Crystal; Symmetry; experimental value; Theory; Result
Ca2MnCl6; Pnnm, orthorhombic; -; r²SCAN+U+rVV10 shifted to the HSE06 gap; "refractive index n_a at 589 nm 1.72; index of refraction for b-polarized light (589 nm) 1.74; real part of the refractive index for E ∥ c at 589 nm 1.74"
NaEuCr2O8; I-4m2, tetragonal; -; r²SCAN shifted to the HSE06 gap; "ordinary refractive index at 589 nm 2.01; real part of the refractive index for E ∥ c at 589 nm 2.16"
Cs3Sr2PaSe6; C2/m; -; r²SCAN+rVV10 shifted to the HSE06 gap; "index of refraction at 589 nm for light polarized perpendicular to the ab-plane 2.24; index of refraction for b-polarized light (589 nm) 2.27; refractive index n_a at 589 nm 2.27"
kotoite-type Mg3(BO3)2; -; refractive index = 1.653 (at 589 nm, middle principal value, optical mineralogy), refractive index = 1.6537 (at 589 nm, middle principal value, 298 K); r²SCAN shifted to the HSE06 gap; "refractive index n_a at 589 nm 1.66; index of refraction for b-polarized light (589 nm) 1.63; real part of the refractive index for E ∥ c at 589 nm 1.65"